Simulation summary

According to r2SCAN meta-GGA, β-GaN has a ΔEf of -0.65 eV atom⁻¹. When GaN (P63mc) is measured, the formation enthalpy is -100 kJ/mol. At the r2SCAN meta-GGA level, wadeite-type Rb2SnSi3O9 (remark: without LO-TO splitting) shows a highest-frequency Γ mode without LO–TO splitting of 1162 cm^-1. According to r2SCAN+SOC, electrons in the conduction band of Pd5InP (P4/mmm, No. 123) (remark: The undoped crystal's own electrons and holes change the coefficient by 10 μV/K or more up to 10²¹ per cm³ at 300 K, up to 10²¹ at 600 K and up to 10²¹ at 900 K, and the second set's often at heavier doping and lower temperature too. Those values hang on the overlap, and on giving electrons and holes the same relaxation time. r2SCAN can close a real gap) has a S (900 K, doping 1e+18 cm⁻³) of -5 uV/K, a S (900 K, doping 1e+19 cm⁻³) of -5 uV/K, a S (900 K, doping 1e+20 cm⁻³) of -5 uV/K and a S (900 K, doping 1e+21 cm⁻³) of -10 uV/K. According to r2SCAN+SOC, electrons in the conduction band of Ag2CdGeTe2Se2 (Fmm2, No. 42) (remark: The undoped crystal's own electrons and holes change the coefficient by 10 μV/K or more up to 10¹⁸ per cm³ at 300 K, up to 10¹⁹ at 600 K and up to 10¹⁹ at 900 K, and the second set's often at heavier doping and lower temperature too. Those values hang on the gap, and on giving electrons and holes the same relaxation time. r2SCAN usually makes a gap too narrow. HSE06 gives these bands a gap of 0.41 eV) has a S (300 K, doping 1e+18 cm⁻³) of -81 uV/K, a S (300 K, doping 1e+19 cm⁻³) of -60 uV/K and a S (300 K, doping 1e+20 cm⁻³) of -46 uV/K. According to HSE06+SOC, free holes in Ca3Ta2O8 (C2/c, No. 15) has a S (600 K, doping 1e+18 cm⁻³) of 757 uV/K, a S (600 K, doping 1e+19 cm⁻³) of 558 uV/K, a S (600 K, doping 1e+20 cm⁻³) of 359 uV/K and a S (600 K, doping 1e+21 cm⁻³) of 151 uV/K. According to r2SCAN+rVV10, ordered In0.2Al0.8Sb (Imm2, No. 44) has a constant-volume specific heat capacity at 298 K of 0.276 J g⁻¹ K⁻¹. According to r2SCAN meta-GGA, ordered ZnTe0.2Se0.8 (R3m, No. 160) has an elastic constant C11 of 107 GPa, an elastic constant C12 of 41.5 GPa, an elastic constant C13 of 35.3 GPa, an elastic constant C33 of 115 GPa, an elastic constant C44 of 24.9 GPa and an elastic constant C14 of -10.0 GPa. At the r2SCAN+rVV10 level, In5As3S3 (Pmm2) (at 600 K) shows a frequency at 50% cumulative lattice thermal conductivity for 100 nm grains of 38 cm^-1 and a frequency at 90% cumulative lattice thermal conductivity for 100 nm grains of 107 cm^-1. According to r2SCAN+rVV10, TlScTe2 (R-3m) (at 300 K) has an a-axis lattice thermal conductivity of a single 100 nm grain of 1.1 W m-1 K-1, a κL ∥ b (within one 100 nm grain) of 1.1 W m-1 K-1 and a c-axis κph within one 100 nm crystallite of 0.67 W m-1 K-1. At the r2SCAN meta-GGA level, Al5As3Se3 (Pmm2, No. 25) (calculated at 300 K) shows a median phonon mean free path for heat conduction of 110 nm, a κ-weighted median phonon speed of 2.3 km s⁻¹ and a median τ of heat-carrying phonons of 46 ps. According to r2SCAN meta-GGA, Sn3(PO4)F3 (R3, No. 146) has a square of the largest thickness-shear coupling factor k of 27.2 %, a highest transverse thin-film piezoelectric coefficient e31,f of 0.87 C m⁻² and a maximum piezoelectric energy-harvesting figure of merit (FOM) of 4.0 GPa. At the r2SCAN meta-GGA level, Ba3P3N7 (P2/c, No. 13) (calculated at 300 K) shows a frequency at 50% cumulative lattice thermal conductivity for 100 nm grains of 60 cm^-1 and a frequency at 90% cumulative lattice thermal conductivity for 100 nm grains of 517 cm^-1. According to r2SCAN+SOC, free holes in Tl2PdSe2 (Pbam, No. 55) (remark: The undoped crystal's own electrons and holes change the coefficient by 10 μV/K or more up to 10²⁰ per cm³ at 300 K, up to 10²⁰ at 600 K and up to 10²¹ at 900 K, and the second set's often at heavier doping and lower temperature too. Those values, of which some even have their sign reversed, hang on the overlap, and on giving electrons and holes the same relaxation time. r2SCAN can close a real gap. HSE06 gives these bands a gap of 0.11 eV) has a S (300 K, doping 1e+18 cm⁻³) of -46 uV/K, a S (300 K, doping 1e+19 cm⁻³) of -44 uV/K, a S (300 K, doping 1e+20 cm⁻³) of -18 uV/K and a S (300 K, doping 1e+21 cm⁻³) of 38 uV/K. According to r2SCAN meta-GGA, YO (R-3m, No. 166) has an rms vibrational amplitude of yttrium along a single axis at T = 0 K of 0.037 angstrom and an rms vibrational amplitude of oxygen along a single axis at T = 0 K of 0.057 angstrom. According to r2SCAN+U and HSE06, YNi(SO4)(OH)3 (Pnma, No. 62) has a strongest IR peak position of 1099 cm^-1, an absolute infrared intensity of the most intense band of 980 km/mol, a total infrared absorption intensity of 8830 km/mol and a largest ωLO among the polar modes of 3641 cm^-1. According to r2SCAN meta-GGA, La3CuO6 (P2/m, No. 10) (calculated at 300 K) has a median phonon mean free path for heat conduction of 33 nm, a κ-weighted median phonon speed of 2.9 km s⁻¹ and a median τ of heat-carrying phonons of 10 ps.